Computed values

crystal	space group	method	cell volume per atom [Å^3/atom]	observed
Co3S4	Fd-3m, No. 227	PBE	14.3	volume = 14.84 Å³/atom (diffraction)
Co2Ni3Si10	I4/mmm, No. 139	WC	12.9	-
ordered Ge0.5Si0.5O2	P21/c, No. 14	r2SCAN	8.5	-
Cu2FeS4Sn	Fmm2, No. 42	LDA	18.4	Cu2FeS4Sn (P-42m): volume = 19.84 Å³/atom (diffraction)